Simulation summary

GGA-PBEsol predicts that tetragonal ZrO2 (-1.6% uniaxial strain parallel to [100]) has a strain-induced change in total energy of 2.249 meV per atom and a uniaxial stress σ (positive in tension) of -3.891 GPa.

r²SCAN gives LaH2F [P6/mmm] (-3% uniaxial strain parallel to [11-20]) a strain-induced change in total energy of 5.176 meV per atom and a uniaxial stress σ (positive in tension) of -3.175 GPa.

GGA-PBEsol gives SnZrSrPbO6 [P4/mmm] an electron effective mass of 0.42 m_e.

PBE+D3(BJ) predicts that NbMoSe2S2 [P3m1] has a N(E_F) of 0.498 states/eV per atom.

GGA-PBEsol predicts that RuGa2 [P4/mmm] (remark: without LO-TO splitting) has a highest-frequency Γ mode without LO–TO splitting of 283 cm-1.

LDA predicts that GaB2N2P [P3m1] (at 10 GPa) has an orientationally averaged effective hole mass (harmonic average) of 0.374 m_e.

GGA-PBEsol gives SnZn3Pd3Ge [Pm] (biaxial ε_∥ = +3.6%, (001) plane) an a of 4.892 Å, a b lattice parameter of 4.630 Å, a c lattice constant of 5.538 Å, a ρ of 9.360 g/cm³, an avg. NN distance r_NN of 2.671 Å and a shortest Ge nearest-neighbour distance of 2.700 Å.

GGA-PBEsol gives GeO2 [I41/amd] (on the lattice of TiO2) a static dielectric constant ε_0 of 14.0. Experiment gives unstrained GeO2 (P42/mnm) a static permittivity of 14.5 (single crystal, in the basal plane, infrared reflectance).

rev-vdW-DF2 gives a 2D form of ordered PbSe0.5Te0.5 an orientationally averaged effective hole mass (harmonic average) of 0.138 m_e.

r²SCAN predicts that NbBiBa2O6 [I4/m] has a ρ of 7.084 g/cm³, an avg. NN distance r_NN of 2.188 Å, an a of 6.028 Å, a c lattice constant of 8.677 Å and a ⟨d_NN⟩ (Ba site, 8-fold coordination) of 2.898 Å.

GGA-PBEsol gives AgAs2 [I4/mmm] (remark: doubtful: it includes the strain energy of another functional's geometry) a formation energy from the elements of 0.26 eV atom⁻¹.

PW91 predicts that TiNaO3 [P4mm] has a softest optical mode frequency at q = 0 (negative if unstable) of 75.79 cm-1.

rev-vdW-DF2 gives Mo2Ti2CN3 [P3m1] (under uniaxial strain of -1.5% in the [0001] direction, other dimensions fixed) (remark: doubtful) a N(E) within ~0.2 eV of E_F of 0.650 states/eV per atom, a degree of spin polarisation around E_F of -8.37 % and a maximum local spin moment of 0.337 μB.

LDA gives Si a calculated lowest direct bandgap of 2.617 eV. Measurements on Si (Fd-3m) find a smallest direct gap of 3.4 eV (300 K).

LDA predicts that MoReS3Se [P3m1] (+1.5% biaxial strain in the (0001) plane, other dimensions held) has a calculated energy gap of 0.00 eV.

r²SCAN gives AlYO3 [Imma] a ΔE relative to Pm-3m of -96.89 meV per atom.

GGA-PBE predicts that FeScTe3 [Pm-3m] has an average volume per atom of 26.8 Å^3/atom.

mBJ predicts that WSiO4 [I-4m2] (remark: doubtful) has an orientationally averaged effective hole mass (harmonic average) of 4.410 m_e.

PET-MAD-S 1.6 (machine-learned potential) predicts that Li3N [P6/mmm] has an average volume per atom of 10.9 Å^3/atom. In the lab, Li3N (P6/mmm) shows a volume of 11.36 Å³/atom (diffraction).

GGA-PBE predicts that NaCl-type NaI has an average volume per atom of 34.7 Å^3/atom. Measurements on it find a volume of 33.90 Å³/atom (diffraction).

GGA-PBEsol predicts that TiTaO4 [Cmmm] has an average volume per atom of 11.1 Å^3/atom.

GGA-PBE gives CuPt5Mn6 [Pmmm] (biaxial ε_∥ = -2.4%, (010) plane) a longest Pt bond length in the first coordination shell of 2.974 Å.

Tersoff (force field) gives ordered Ge0.7Si0.3 [R3m] (under uniaxial strain of -3% in the [11-20] direction, other dimensions fixed) a strain-induced change in total energy of 10.36 meV per atom and a uniaxial stress σ (positive in tension) of -5.134 GPa.

GGA-PBEsol gives Ga3AlO6 [Cm] (+2% uniaxial strain along [010], other dimensions held) a calculated energy gap of 2.55 eV. In experiments on Al0.5Ga1.5O3 (alloy, monoclinic beta, C2/m), the band gap is 5.15 eV (film, XPS energy loss onset).